Computed values

Calculations on the niobium rhodium antimonide NbRhSb (Pnma) with r2SCAN meta-GGA yield a volume of 17.8 Å³ per atom. Calculations on layered antiperovskite Na4OI2 with r2SCAN meta-GGA yield an electronic permittivity by r2SCAN of 3.21. Calculations on the lithium bismuth oxide LiBiO2 (C2/c) with r2SCAN meta-GGA yield a volume of 14.8 Å³ per atom. Experiment gives LiBiO2 (Ibam) a volume of 14.51 Å³/atom (diffraction). With r2SCAN meta-GGA, we obtain for the copper niobium oxide CuNbO3 (R3c) an energy of formation of -2.11 eV per atom. Calculations on SnGeO4 (I-4) with HSE06 hybrid DFT yield a calculated band gap of 4.70 eV. With HSE06+D3, we obtain for NH4IBr2 (P-42m) a calculated band gap of 1.93 eV. Calculations on La2O2Te (I4/mmm) with r²SCAN+rVV10 yield a density-of-states mass of the electrons of 3.05 mₑ, an electron mass in the lightest direction of 1.25 mₑ, an electron mass in the heaviest direction of 3.42 mₑ, an electrons' distance to the next band at their edge of 0.11 eV, a density-of-states mass of the holes of 3.26 mₑ and a hole mass in the lightest direction of 0.41 mₑ. With r²SCAN+rVV10, we obtain for BiTeCl (P63mc) a lowest optical vibration at Γ of 19 cm⁻¹ and a highest vibration at Γ, with the longitudinal shift of 196 cm⁻¹. Calculations on pyrite-type MgSe2 (Pa-3) with r2SCAN meta-GGA yield a net moment of 0.00 μB per atom. Calculations on NaAg2BiO4 (P2/c) with r2SCAN meta-GGA yield a volume of 14.1 Å³ per atom. Calculations on the scandium chloride Sc2Cl3 (C2/m) with r²SCAN, of the electrons alone, at long wavelengths yield a birefringence of 0.934 and a refractive index of 2.659. With r2SCAN meta-GGA, we obtain for the Hf-Zn compound Hf7Zn (Cmm2) an energy of formation of 0.01 eV per atom.